DFT results

Compound, Symmetry, Case, Theory, Remark, Computed band gap [eV], lab value
AsS, P-3m1, -, DFT-HSE06, -, 0.4, "AsS (realgar, P21/c): optical gap 2.4 eV (photoconductivity)"
Co3SiGe2, No. 164, -, DFT (LDA), -, 0.0, -
Fe4Ir2GaSi, No. 115, -, DFT-HSE06, -, 0.0, -
Ag8Fe, I4/mmm, -, HSE12, not the ground state, 0.0, -
Ba4CdO5, No. 87, -, B3LYP+SOC, -, 3.8, -
Mo5Cu3Ni2, No. 8, at 10 GPa, DFT-HSE06, -, 0.0, -
In2Ga2SSe5, No. 8, -, HSE06+D3(BJ), -, 1.0, -
GeSbTe3, P21/m, +2.25% shear strain between [010] and [100], DFT-r2SCAN, -, 0.0, -
Ga3Al5N7P, P3m1, +2.25% shear strain between [1-100] and [0001], DFT-HSE06, -, 0.0, -
TaP, No. 109, +1.5% biaxial strain parallel to (100), HISS, -, 0.0, "unstrained TaP (I41md): band gap 0 eV (metallic, no gap)"
TiV2CrN4, P2/m, -, SOGGA, -, 0.0, -
SrBi2S4, No. 63, -, PBE0, -, 2.2, -